vacancy-ordered double perovskite rubidium hexabromoplatinate(IV), Vac_{Pt}⁰, 36-atom supercell by PBE => average outward relaxation of the first-neighbor shell around the defect 0.163 Å, largest displacement of a host atom 0.163 Å
PbZrTe3 (R3m), neutral Te vacancy (site 3 of 3), 35-atom cell, from the pure elements by rev-vdW-DF2 => defect formation enthalpy ΔHf 0.87 eV
GaInPSb (R3m, #160) by PBE => average DOS within approximately ±0.2 eV of the Fermi level 0.153 states/eV per atom, mean Fermi velocity ⟨vF⟩ 3.621 10⁵ m/s
Ni (nickel), (111) surface plane, 4.0 Å thick film by WC => average DOS within approximately ±0.2 eV of the Fermi level 1.841 states/eV per atom, spin polarization near the Fermi level -80.50 %, maximum spin magnetic moment on a single atom 0.751 Bohr magnetons
K2Au3 (Immm) by r2SCAN+D4 => average DOS within approximately ±0.2 eV of the Fermi level 0.197 states/eV per atom
4H-cadmium diiodide by HSE06@PBE => calculated E_gap 3.05 eV [measured: band gap = 3.47 eV (an indirect gap, at an unstated temperature, from the absorption edge)]
PbCl2, Te substituting for Cl in a sheet, 4.17% Te by PBEsol => total magnetic moment per cell 1 Bohr magnetons, maximum spin magnetic moment on a single atom 0.272 Bohr magnetons
GaIn₂Sb₂As (Cm, #8), (010) surface plane, 9.0 Å thick film by PBEsol (remark: doubtful: it includes the strain energy of another functional's geometry) => surface formation energy 0.51 J m⁻²
Cd₄RbAs₃ (R3̄m, #166), Si_{As} (8-fold site), sublattice concentration 1/12 by PBEsol (remark: doubtful) => average DOS within approximately ±0.4 eV of the Fermi level 0.154 states/eV per atom
GaIn₂P₃ (P3m1, #156) by PBEsol => a 4.052 Å, unit-cell edge length c 9.943 Å
NiPdSi (P3m1, #156), (112̄0) surface plane, 5.9 Å thick film by LDA => average DOS within approximately ±0.2 eV of the Fermi level 0.549 states/eV per atom
PtS₂ (platinum disulphide) (P3̄m1, #164), 2D form, 3L by HSE06 => calculated lowest direct bandgap 1.732 eV
AlInSb₂ (P4̄m2, #115), Sb_{Al}⁰, 32-atom supercell by SCAN => calculated ε(lowest unoccupied) − ε(highest occupied) 0.121 eV
Si₃C (P3m1, #156), (112̄0) surface plane, 10.1 Å thick film by r2SCAN => electron work function 4.65 eV
SrAg2 (Imma) by r2SCAN => a 4.818 Å, length of lattice vector b 7.711 Å, unit-cell edge length c 8.257 Å [measured: a = 4.817, b = 7.71, c = 8.263 Å (diffraction, on the paper's own axes)]
SnS (Pnma), (010) surface, 8.0 Å film by PBEsol => mean distance to the closest neighbouring atom 2.555 Å, geometric slab thickness excluding atomic radii 5.908 Å, smallest interatomic separation 2.509 Å
AlCl₃ (aluminium trichloride) (Pm3̄m, #221) by SevenNet-l3i5 (machine-learned potential) => cell volume per atom 26.5 A^3/atom [measured: AlCl3 (C2/m): volume = 22.09 Å³/atom (diffraction)]
InBiS₃, Ge_{In} in a sheet, sublattice concentration 1/7 by LDA => total magnetic moment per cell 1 Bohr magnetons, maximum spin magnetic moment on a single atom 0.240 Bohr magnetons
6H-zinc monosulfide by LDA => a 3.734 Å, unit-cell edge length c 18.33 Å [measured: a = 3.82, c = 18.72 Å (6H)]
t-zirconium(IV) oxide, (100) surface plane, 7.2 Å thick film by PBEsol (remark: doubtful: it includes the strain energy of another functional's geometry) => surface formation energy 1.06 J m⁻² [measured: ZrO2 (tetragonal, P42/nmc): mean surface energy = 0.9 J/m² (powder, nanostructure, surface enthalpy, nanocrystalline, area from XRD crystallite size, oxide melt solution calorimetry)]
GaIn₅P₃Sb₃ (Pm, #6) by PET-MAD-S 1.6 (machine-learned potential) => VRH shear modulus G 25.61 GPa, polycrystalline Young's modulus (Hill) 66.20 GPa, highest zone-center phonon frequency of the computed cell 306.1 cm⁻¹
NiCoSi₄ (C2/m, #12) by PBEsol => smallest interatomic separation 2.284 Å
RhCo (P-6m2), (11-20) surface, 8.0 Å film by RPBE => net magnetic moment μ 1.36 Bohr magnetons per atom
MoTaS₃Te (P3m1, #156), Vac_{Ta}⁰, 24-atom supercell by r2SCAN+rVV10 => average DOS within approximately ±0.4 eV of the Fermi level 0.357 states/eV per atom